Simulation summary

r²SCAN+SOC predicts that a (110)-oriented NbWMo surface [C2/m, no. 12] (d_slab = 7.8 Å) (remark: doubtful: it includes the strain energy of another functional's geometry) has a specific surface energy of 3.3 J m-2.

r²SCAN predicts that a (010)-oriented La2Ni2Ga surface [C2/c, no. 15] (d_slab = 8.2 Å) has a specific surface energy of 1.1 J m-2.

SevenNet-0 (machine-learned potential) gives a (101)-oriented Pt2Ag3 surface [I4/mmm, no. 139] (d_slab = 8.3 Å) a specific surface energy of 1.3 J m-2.

SevenNet-l3i5 (machine-learned potential) predicts that the (100) surface of Sc4CS3 [I4/mmm] (12.6 Å film) has a specific surface energy of 0.5 J m-2.

GGA-PBEsol gives a (101)-oriented Zr5RuFe4 surface [P4/mmm, no. 123] (d_slab = 12.4 Å) a specific surface energy of 2.7 J m-2.

HSE predicts that a (010)-oriented FrSeO2F surface [P2_1/m, no. 11] (d_slab = 16.5 Å) has a specific surface energy of 0.2 J m-2.

r²SCAN predicts that the (11-20) surface of TaNiCu [P-6m2] (4.1 Å film) has a specific surface energy of 2.3 J m-2.

SevenNet-0 (machine-learned potential) gives a (100)-oriented Ga5PAs2Sb2 surface [I-4m2, no. 119] (d_slab = 6.2 Å) a specific surface energy of 0.5 J m-2.

r²SCAN predicts that a (001)-oriented Sc2CrC2 surface [C2/m, no. 12] (d_slab = 11.0 Å) has a specific surface energy of 2.1 J m-2.

GGA-PBEsol predicts that a (11-20)-oriented WMoSi2C4 surface [P3m1, no. 156] (d_slab = 4.6 Å) has a specific surface energy of 2.2 J m-2.

HISS predicts that a (100)-oriented SrCo2Ga2 surface [I4/mmm, no. 139] (d_slab = 8.3 Å) (remark: doubtful: it includes the strain energy of another functional's geometry) has a specific surface energy of -0.4 J m-2.

r²SCAN+D3(BJ)-ATM predicts that the (100) surface of ScBiO3 [Pnma] (8.8 Å film) has a specific surface energy of 1.1 J m-2.

LDA predicts that a (100)-oriented HfVGa surface [P4/nmm, no. 129] (d_slab = 9.2 Å) (remark: doubtful: it includes the strain energy of another functional's geometry) has a specific surface energy of 2.5 J m-2.

GGA-PBEsol predicts that a (10-10)-oriented hexagonal BaBr2 surface (d_slab = 21.9 Å) has a specific surface energy of 0.2 J m-2.

AM05 predicts that the (100) surface of TiRhPtZn [I-4m2] (6.0 Å film) (remark: doubtful: it includes the strain energy of another functional's geometry) has a specific surface energy of 2.6 J m-2.

GGA-PBEsol predicts that a (100)-oriented Mo2CoB2 surface [Immm, no. 71] (d_slab = 7.9 Å) (remark: doubtful: the cells may differ in a second way, such as a distortion that only some of them made, so their differences needn't come from the stated change) has a specific surface energy of 4.1 J m-2.

HSE predicts that the (001) surface of MgHfSb [P4/nmm] (14.7 Å film) (remark: doubtful: it includes the strain energy of another functional's geometry) has a specific surface energy of 0.6 J m-2.

HSE predicts that a (110)-oriented Pd3NiCu2 surface [P4/mmm, no. 123] (d_slab = 6.2 Å) (remark: doubtful: it includes the strain energy of another functional's geometry) has a specific surface energy of 1.2 J m-2.

r²SCAN gives the (110) surface of Mg2TaN3 [C2/c] (14.9 Å film) a specific surface energy of 1.6 J m-2.

LDA predicts that a (110)-oriented TiMo2 surface [I4/mmm, no. 139] (d_slab = 8.8 Å) (remark: doubtful: it includes the strain energy of another functional's geometry) has a specific surface energy of 2.9 J m-2.

r²SCAN gives a (100)-oriented Mg2CdS2Se surface [Cmc2_1, no. 36] (d_slab = 12.3 Å) a specific surface energy of 0.6 J m-2.

r²SCAN predicts that the (10-10) surface of Zr3O [R-3c] (8.1 Å film) has a specific surface energy of 1.9 J m-2.

r²SCAN gives the (111) surface of Na [Im-3m] (4.8 Å film) a specific surface energy of 0.3 J m-2. Experimentally, Na (Im-3m) has a mean surface energy of 0.234 J/m² (estimated from the liquid's surface energy at the melting point).

MS1 gives a (110)-oriented Mg2RhAu surface [Fm-3m, no. 225] (d_slab = 6.7 Å) (remark: doubtful: it includes the strain energy of another functional's geometry) a specific surface energy of 1.3 J m-2.